{"compound": "ZrSe2", "space_group": "#187", "system": "two-dimensional structure, 2 layers", "method": "HSE06+D3", "electron affinity [eV]": 5.5, "measured": "ZrSe2 (P-3m1): electron affinity = 5.02 eV ((001) face, photoemission threshold minus known band gap)"}
{"compound": "Ba2CuO3", "space_group": "#71", "system": "aluminum-on-copper substitution (AlCu), 1 in 5", "method": "BEEF-vdW", "remark": "doubtful: it includes the strain energy of another functional's geometry", "energy of substitution [eV]": -3.9}
{"compound": "V3FeGaSe8", "space_group": "#160", "system": "neutral vacancy on the selenium sublattice (v_Se) (next to 1 Ga and 3 V), 26-atom cell", "method": "PBEsol", "remark": "doubtful", "electronic density of states near the Fermi level (within about 0.4 eV) [states/eV per atom]": 0.471, "spin polarisation of the electronic states near the Fermi level [%]": -24.76, "total magnetization of the cell [μB]": 4, "maximum atom-resolved spin moment [μB]": 1.280}
{"compound": "Pd3In", "space_group": "Pm-3m", "system": "Cu substituting for In, 25% Cu", "method": "BEEF-vdW", "electronic density of states near the Fermi level (within about 0.4 eV) [states/eV per atom]": 0.893}
{"compound": "ordered Cd0.4Hg0.2Zn0.4Te", "space_group": "#8", "system": "neutral vacancy on the cadmium sublattice (VCd) (site 2 of 2), 30-atom cell, from the pure elements", "method": "PET-OMat-S (machine-learned potential)", "formation energy [eV]": 2.0}
{"compound": "In2TaNbO8", "space_group": "P2", "method": "TM", "formation energy [eV/atom]": -2.4}
{"compound": "SrCo2GeN", "space_group": "Cmcm", "method": "r2SCAN+rVV10", "electronic density of states near the Fermi level (within about 0.2 eV) [states/eV per atom]": 0.474}
{"compound": "Pt5Ge(110)", "space_group": "#12", "system": "13.4 Å film", "method": "r2SCAN+SOC", "remark": "doubtful: it includes the strain energy of another functional's geometry", "surface formation energy [J m-2]": 1.5}
{"compound": "hcp Au", "space_group": "P63/mmc", "method": "PBEsol", "remark": "doubtful", "electronic density of states near the Fermi level (within about 0.4 eV) [states/eV per atom]": 0.321}
{"compound": "MoIrAl", "system": "thin film exposing the (001) face, about 11 Å thick ({10-10} on the underlying hexagonal axes), with Cu for the outermost Al", "method": "r2SCAN", "WF [eV]": 5.2}
{"compound": "InAl2As3", "space_group": "Pmn21", "method": "HSE06", "calculated band gap [eV]": 1.6}
{"compound": "ordered Sn0.375Ge0.375Si0.25", "space_group": "#25", "system": "gallium-on-tin substitution (GaSn) (next to 4 Si), 1 in 12", "method": "r2SCAN+rVV10", "energy of substitution [eV]": -0.2}